Simulation summary

kesterite-type CZTSe, strained +3% in shear between [110] and [001]; PET-OMAD-S+D3(BJ) (machine-learned potential) (remark: without LO-TO splitting); highest-frequency Γ mode without LO–TO splitting 233 1/cm; vs experimental value: unstrained Cu2ZnSnSe4 (I-4): highest zone-centre phonon 236 cm⁻¹ (powder, Raman)
Zr3Te5Se [R3], on the lattice of Pt3Te5Se; vdW-DF-cx; density of electronic states g(E) within roughly 0.2 eV on either side of the Fermi level 0.458 states/eV per atom